Formula	Symmetry	System	Functional	Remark	Result	lab value
monoclinic AuLaO2	P2/c, monoclinic	-	hybrid DFT (HSE06)	-	calculated minimum vertical band gap 2.109 eV	-
trigonal C2NbSi	P3m1, trigonal	-	WC	-	DOS near EF (about ±0.4 eV) 0.350 states/eV per atom	-
YbPd2Pt	P4/mmm	-0.8% biaxial strain in the (001) plane	LDA+SOC	-	volume 15.8 A^3/atom	-
RbPbCl3	R-3	-0.8% biaxial strain in the (11-20) plane	DFT (PBEsol)	-	calculated minimum vertical band gap 3.692 eV	-
cubic Au2GdLi	Fm-3m, cubic	-	LDA+U	-	net spin moment 1.85 μ_B/atom	-
Ti3CoPd2Ge3	Amm2	-	MACE-MPA-0 (machine-learned potential)	-	formation energy -0.66 eV per atom	-
tetragonal AgSe2Y	P-421m, tetragonal	-	DFT (r2SCAN)	without LO-TO splitting	top zone-centre optical mode 197 cm^-1	-
hexagonal Mg7P3	P63mc, hexagonal	-	PET-OMat-S (machine-learned potential)	-	single-crystal elastic constant C44 20.46 GPa; Poisson's ratio νH in the Hill approximation 0.362; aggregate compressional wave velocity VP 5.487 km s⁻¹; aggregate shear-wave velocity VS 2.552 km s⁻¹; Debye temperature from elastic constants 316.2 K	-
cubic Ca6FNSiSn	F-43m, cubic	-	DFT (r2SCAN)	-	calculated VBM–CBM gap 0.38 eV	-
triclinic C20H14N2	P-1, triclinic	under 2 GPa pressure	r²SCAN+D3(BJ)-ATM	-	calculated VBM–CBM gap 2.05 eV	-
tetragonal CaO6Ru2Sr	P4/mmm, tetragonal	-	DFT (PBEsol)	-	calculated VBM–CBM gap 0.00 eV	-
rhombohedral GST124	R-3m, rhombohedral	under biaxial strain of +1.5% in the (0001) plane	DFT (r2SCAN)	-	lattice parameter along the a axis 4.359 Å; c-axis lattice parameter 38.58 Å; ρ_calc 6.487 g/cm³; nearest-neighbor distance averaged over all atoms 3.020 Å; shortest center-to-vertex distance in the Sb coordination polyhedron 3.049 Å; largest Sb–ligand distance in the first coordination shell 3.161 Å	unstrained GeSb2Te4 (R-3m): a = 4.25, c = 41 Å (selected-area electron diffraction); unstrained GeSb2Te4 (stable, layered, R-3m): density = 6.467 g/cm³ (calculated from lattice parameters)